Calculated properties

Compound, Space group, Case, Functional, Volume per atom [A^3/atom], measured
HfZr3O8, "Pmm2, #25", -, PBEsol, 11.1, -
TaReS3Se, "P3m1, #156", -, LDA, 17.8, -
Sr2CoVO6, P4/mmm, at 4 GPa, PBEsol, 10.7, -
beta-gallium(II) sulfide, "P63/mmc, #194", -, r2SCAN+D4, 21.6, volume = 21.57 Å³/atom (diffraction)